{"compound": "RhPtAl2", "space_group": "P4/mmm", "method": "r2SCAN meta-GGA", "atomic volume [Å3/atom]": 13.8}
{"compound": "Ta2Sn2S7Se", "space_group": "P3m1", "method": "rVV10", "atomic volume [Å3/atom]": 22.2}
{"compound": "YNi2Sb", "space_group": "P6_3/mmc", "method": "DFT (PBEsol)", "atomic volume [Å3/atom]": 17.0}
{"compound": "BaPbGa4O8", "space_group": "Pm", "method": "SevenNet-l3i5 (machine-learned potential)", "atomic volume [Å3/atom]": 16.3}
{"compound": "Ir7Pb", "space_group": "Fm-3m", "method": "DFT-LDA", "atomic volume [Å3/atom]": 14.8}
{"compound": "C50H60N4S2", "space_group": "P-1", "system": "at a pressure of 4 GPa", "experiment": "C50H60N4S2 (P-1) at ambient pressure: volume = 9.71 Å³/atom (293 K, diffraction)", "method": "r²SCAN+D4", "atomic volume [Å3/atom]": 7.5}
{"compound": "Fe14CoPt", "space_group": "I4/mmm", "method": "DFT (PBEsol)", "atomic volume [Å3/atom]": 11.4}
{"compound": "Au6In2Ag", "space_group": "C2/m", "method": "HSE06 hybrid DFT", "atomic volume [Å3/atom]": 18.6}
{"compound": "Mo3Cr2", "space_group": "P4/mmm", "system": "uniaxial [001] strain of +1.2%", "method": "r2SCAN meta-GGA", "atomic volume [Å3/atom]": 14.1}
{"compound": "VMoNi8", "space_group": "P4/m", "system": "uniaxial [100] strain of +0.8%", "method": "PET-OMat-S (machine-learned potential)", "atomic volume [Å3/atom]": 11.4}
{"compound": "COS", "space_group": "R3m", "method": "r²SCAN+D3(BJ)-ATM", "atomic volume [Å3/atom]": 21.0}
{"compound": "CrB2", "space_group": "R-3m", "system": "+2.4% isotropic strain within the (10-10) plane", "experiment": "unstrained CrB2 (P6/mmm): volume = 7.82 Å³/atom (diffraction)", "method": "r2SCAN meta-GGA", "atomic volume [Å3/atom]": 8.1}
{"compound": "Pb3O4", "space_group": "Pbam", "system": "at a pressure of 3 GPa", "experiment": "Pb3O4 (P42/mbc) at ambient pressure: volume = 18.20 Å³/atom (293 K, diffraction)", "method": "SevenNet-l3i5 (machine-learned potential)", "atomic volume [Å3/atom]": 16.5}
{"compound": "CoNi5Te8", "space_group": "F-43m", "method": "SevenNet-l3i5 (machine-learned potential)", "atomic volume [Å3/atom]": 21.9}
{"compound": "MoO3", "space_group": "P6/mmm", "experiment": "MoO3 (Pnma): volume = 12.69 Å³/atom (diffraction)", "method": "SCAN+rVV10", "atomic volume [Å3/atom]": 10.5}
{"compound": "Ti4AlN4", "space_group": "I4/m", "method": "GFN1-xTB (tight binding)", "atomic volume [Å3/atom]": 9.3}